Calculated properties

Within isotropic Eliashberg theory in PBEsol, BaInGe in P3m1 is found to have a superconducting temperature by isotropic Eliashberg theory of 2.1 K.

GaTeF in Pnnm was studied in r²SCAN+rVV10, where its static permittivity equals 10.

Within an independent-particle absorption spectrum (r²SCAN, shifted to HSE06's gap), alpha-GeSe in Pnma (remark: by direct transitions alone, 0.51 eV above the indirect gap) is found to have a photon energy at which absorption reaches 1 per μm of 1.65 eV.

Within r²SCAN, SrGeTeO6 in P312 is found to have a net moment of 0.0 μB per atom.

CaMg3GeN4 in Cm was studied in r²SCAN, where its mean electron mass equals 0.27 electron masses.

Within phonons alone in r²SCAN, at 300 K, Mg5In in R32 is found to have a mean free path of electrons at 300 K in r2SCAN of 15.9 nm.

NaSrB5O9 in P1 was studied in r²SCAN+rVV10 (remark: without LO-TO splitting), where its top optical phonon equals 1455 cm⁻¹.

Within HSE06 with spin-orbit coupling where it matters, RbHg2AsBr2 in P-4m2 (carriers: electrons) is found to have a mean electron mass of 0.17 electron masses.

As measured, CaMg2As2 (P-3m1) has a volume of 23.26 Å³/atom (diffraction). CaMg2As2 in P-3m1 was studied in r²SCAN, where its volume equals 23 Å³ per atom.

Li2PdPb in F-43m was studied in anisotropic Eliashberg theory in PBEsol, where its superconducting temperature by anisotropic Eliashberg theory equals 0.5 K.

Within a learned potential, BaCuSi2As3 in P-62m is found to have a height above the crystal of the lowest other structure that a search finds, as a learned potential, and not DFT, relaxes both of -63 meV per atom.

K2PtAs2 in Cmcm was studied in r²SCAN+rVV10, where its density equals 5.28 g/cm³, its energy above competing phases equals 174 meV/atom, its cohesive energy equals 3.24 eV/atom and its states at Fermi level equals 0.69 per eV per atom.

Ta3CAs in Cmcm was studied in r²SCAN, for the best-conducting or the mean polarisation (remark: above a zero of ε1 at 1.98 eV that is too damped to count), where its energy of the lowest plasmon for the best-conducting or the mean polarisation equals 22.13 eV.

Within r²SCAN+rVV10, Na2LiPO4 in I-42m is found to have a density of 2.56 g/cm³ and a cohesive energy of 4.74 eV/atom.

Within r²SCAN, LiAl7Si2N10 in P21 (remark: or more) is found to have a hole mass in the heaviest direction of 50 mₑ.

Ba3ZrO5 in P4/mmm was studied in a learned potential, harmonic, on a structure that the potential relaxed and DFT didn't, where its lowest optical phonon at Γ (negative if imaginary) by a learned potential equals 32 cm⁻¹, its highest phonon at Γ without the LO shift by a learned potential equals 586 cm⁻¹, its lowest phonon among the waves that double the cell (negative if imaginary) by a learned potential equals 8 cm⁻¹, its most imaginary phonon (negative, or 0 if there is none) by a learned potential equals 0 cm⁻¹, its top of the phonon spectrum by a learned potential equals 834 cm⁻¹ and its mean phonon frequency by a learned potential equals 238 cm⁻¹.

Cs2AgI in Fm-3m was studied in G₀W₀@r²SCAN (with r²SCAN's spin-orbit coupling added), where its calculated least direct gap by G0W0 with spin-orbit coupling equals 3.73 eV and its calculated excess of the least direct gap over the band gap by G0W0 with spin-orbit coupling equals 0.21 eV.

NaAcPo2 in P-3m1 was studied in HSE06, where its calculated least direct gap equals 2.26 eV, its density equals 6.91 g/cm³ and its energy above competing phases equals 32 meV/atom.

zirconium digermanide in Cmcm was studied in r²SCAN with the coupling to phonons, where its Sommerfeld coefficient γ in r2SCAN equals 2.33 mJ/(mol K²).

Na23Ba6B30 in P4/mmm (wavelength: 800, thickness: 10) was studied in r²SCAN, from the optical spectrum, where its plasma energy of the free electrons equals 3.61 eV.

Within r²SCAN with independent particles and HSE06's gap, NaNbBr2Cl6 in P-1 (gap: HSE06, wavelength: 633, thickness: 500) is found to have an electronic permittivity by independent particles of 4.22.

Zr2TiSnO8 in P2 was studied in HSE06, where its calculated least direct gap equals 4.74 eV, its density equals 5.64 g/cm³ and its energy above competing phases equals 56 meV/atom.

Within HSE06, K5Au2AsO4 in P-42m is found to have a calculated least direct gap of 1.33 eV.

Within r²SCAN, L12 TmTl3 (remark: 4f levels left out) is found to have a calculated band gap of 0.0 eV.

Within the learned potential PET-MAD, at its own relaxed structure and not DFT's, SbTe in Cmcm is found to have a volume in a learned potential, at its own relaxed structure of 30.40 Å³ per atom, a formation energy in a learned potential, at its own relaxed structures of 0.029 eV per atom and an energy above rivals in a learned potential, at its own relaxed structures of 159 meV per atom.

Within PBEsol, RbBiTi2O6 in P4mm is found to have a net moment of 0.0 μB per atom.

Within r²SCAN, Cu3TaTeSe3 in R3m is found to have a hole mass in the heaviest direction of 0.774 mₑ and a holes' distance to the next band at their edge of 0.00 eV.

When SnNbS2 (P63/mmc) is measured, the density is 5.51 g/cm³ (X-ray density, X-ray powder diffraction). Within PBE, SnNbS2 in R-3m is found to have a density of 5.31 g/cm³, an energy above competing phases of 111 meV/atom, a cohesive energy of 4.86 eV/atom and a states at Fermi level of 0.46 per eV per atom.

CaPdH in P4/mmm was studied in PBEsol with the coupling to phonons, where its Sommerfeld coefficient γ equals 2.85 mJ/(mol K²).

Within HSE06, LiAgF4 in C2/c (remark: without LO-TO splitting) is found to have a top optical phonon of 599 cm⁻¹.

Within r²SCAN, TlPb2Ta3O10 in P4/mmm is found to have a mean electron mass of 0.46 electron masses.

Hg3RhSe2F5 in Cm was studied in r²SCAN, where its energy of formation equals -1.2 eV per atom.